{"compound": "Cu2O", "space_group": "Pn-3m", "system": "+1.5% biaxial strain in the (001) plane", "observed": "unstrained Cu2O (cuprite, Pn-3m): highest zone-centre phonon = 605 cm⁻¹ (single crystal, infrared reflectance with Kramers-Kronig transformation)", "method": "GGA-PBE", "remark": "without LO-TO splitting", "maximum zone-center phonon frequency (no LO-TO splitting) [cm-1]": 610}